[OFR2] ZnPd3 in No. 139: volume = 14.3 Å³/atom
[r²SCAN] InGaAl2N4 in Pmm2: volume = 11.8 Å³/atom
[r²SCAN] Hf2TaIrO8 in No. 35: ρ_calc = 9.945 g/cm³, average nearest-neighbor distance ⟨d_NN⟩ = 2.015 Å, cell length a = 6.746 Å, b = 6.764 Å, unit-cell parameter c = 6.281 Å, average of the 6 shortest interatomic distances from the Ta site = 1.993 Å
[MACE-MPA-0+D3(BJ) (machine-learned potential)] GaSBr in No. 31 (remark: without LO-TO splitting): maximum zone-center phonon frequency (no LO-TO splitting) = 347 cm-1
[HSE06] SnGe3 in No. 115: electronic density of states near the Fermi level (within about 0.2 eV) = 0.012 states/eV per atom
[r2SCAN+rVV10] molybdenum(IV) telluride (MoTe2) in No. 186: ΔE_f = -0.30 eV per atom; vs experimental value: MoTe2 (P21/m): formation enthalpy = -84 kJ/mol, or -0.2902 eV/atom (powder, 298.15 K, quoted from O'Hare and Hope)
[mBEEF] NaBeP in P4/nmm: hole effective mass m_h* harmonically averaged over directions = 0.410 m_e
[PBEsol] ScBiO3 in No. 148, under 2 GPa pressure: lowest q = 0 optical phonon frequency ν_opt (minus sign if imaginary) = 102.0 cm-1, ε_∞ (isotropic average) = 6.210, isotropically averaged refractive index n(λ → ∞) = 2.492, birefringence n_∥ − n_⊥ relative to the optic axis = -0.021
[PBEsol] KHSe in R3m (remark: doubtful): birefringence n_∥ − n_⊥ relative to the optic axis = -0.063
[SevenNet-0 (machine-learned potential)] Zr3Mo in No. 71 (remark: doubtful: it relaxed to a cell whose proportions differ from the given one's by over 8%; without LO-TO splitting): maximum zone-center phonon frequency (no LO-TO splitting) = 179 cm-1
[PBEsol] ScAgSe2 in No. 160, [0001] axis strained uniaxially by -1.5%: lowest q = 0 optical phonon frequency ν_opt (minus sign if imaginary) = 56.24 cm-1, ε_∞ (isotropic average) = 10.44, isotropically averaged refractive index n(λ → ∞) = 3.231
[r²SCAN] Hf2ZrN in No. 71: volume = 17.7 Å³/atom
[r²SCAN] LiZrRhSn in F-43m, -0.75% biaxial strain in the (001) plane: ρ_calc = 8.001 g/cm³, average nearest-neighbor distance ⟨d_NN⟩ = 2.783 Å, minimum distance from Sn to its nearest neighbors = 2.783 Å, longest center-to-vertex distance in the Sn coordination polyhedron = 2.783 Å, strain perpendicular to the (001) plane = 0.810 %
[r²SCAN] scheelite-type yttrium vanadate in No. 88, [001] axis strained uniaxially by -1%: cell length a = 5.042 Å, unit-cell parameter c = 11.09 Å, ρ_calc = 4.803 g/cm³, average nearest-neighbor distance ⟨d_NN⟩ = 1.828 Å, minimum distance from V to its nearest neighbors = 1.722 Å, longest center-to-vertex distance in the V coordination polyhedron = 1.722 Å; vs experimental value: unstrained YVO4 (I41/a): a = 5.04, c = 11.24 Å (powder, X-ray diffraction); unstrained YVO4 (zircon, I41/amd): density = 4.23 g/cm³ (single crystal)
[r²SCAN] Ti2GaSb3 in No. 115: ΔE_f = -0.42 eV per atom
[HSE06+D3(BJ)] NbMoSSe3 in No. 156: ΔE_f = -0.90 eV per atom
[PBEsol] Sn2PbC in No. 122: C33 = 75.97 GPa, C44 = 42.37 GPa, max. Γ phonon freq. (computed cell) = 494.1 cm-1, VRH Poisson's ratio = 0.308, longitudinal sound speed in the polycrystalline material = 3.609 km s⁻¹, polycrystalline transverse sound velocity = 1.899 km s⁻¹
[BLYP] Mg2PbGeP4 in No. 82: conduction-band effective mass = 0.08 m_e
[BEEF-vdW] NbAuZn2 in Cmmm: electronic density of states near the Fermi level (within about 0.4 eV) = 0.437 states/eV per atom
[r²SCAN] DyRuAsO in P4/nmm: calculated band gap = 0.00 eV
[LDA] Cs3NbSe3Te in No. 160: conduction-band effective mass = 1.10 m_e
[r²SCAN] NiAs-type ScTe in P63/mmc, +1% biaxial strain in the (11-20) plane: electronic density of states near the Fermi level (within about 0.2 eV) = 0.786 states/eV per atom, Fermi-surface average of v_F = 2.993 10⁵ m/s, strain energy = 1.873 meV atom⁻¹, avg. in-plane stress (+ = tension) = 1.194 GPa
[PBEsol] KYPo2 in No. 194: calculated band gap = 0.94 eV
[HISS] tellurium(IV) oxide (TeO2) in No. 5, (100) in-plane biaxial strain of -1.5%: calculated band gap = 4.98 eV; vs experimental value: unstrained TeO2 (P43212): band gap = 3.69 eV (powder, 295 K, diffuse reflectance)
[HSE06+D3(BJ)] HfSnSe2Te2 in No. 164, [0001] axis strained uniaxially by -2.4% (remark: without LO-TO splitting): maximum zone-center phonon frequency (no LO-TO splitting) = 255 cm-1
[GFN1-xTB (tight binding)] InGaAlP3 in P3m1: volume = 23.2 Å³/atom
[r2SCAN+D4] Al4Se3S3 in Cm, +1% uniaxial strain along [001]: calculated direct band gap = 2.050 eV
[WC] BaLaPt2Bi2 in No. 164, lattice fixed to that of BaLaNi2Bi2: electronic density of states near the Fermi level (within about 0.2 eV) = 0.399 states/eV per atom
[LDA] WTi2C3 in No. 38 (remark: doubtful: it includes the strain energy of another functional's geometry): ΔE_f = -0.14 eV per atom
[PBEsol] RuPt2Cd in P4/mmm: ρ(300 K) = 17.0 μΩ·cm
[HSEsol] Fe2RuCd3 in No. 123 (remark: doubtful: the cell isn't fully relaxed): magnetic moment per atom = 1.15 μB per atom
[MACE-MPA-0+D3(BJ) (machine-learned potential)] Cs2NaTaSe4 in No. 121: shear modulus (VRH average) = 8.36 GPa, polycrystalline Young's modulus (Hill) = 21.93 GPa, C11 = 41.42 GPa, C12 = 9.56 GPa, C13 = 6.48 GPa, C33 = 46.15 GPa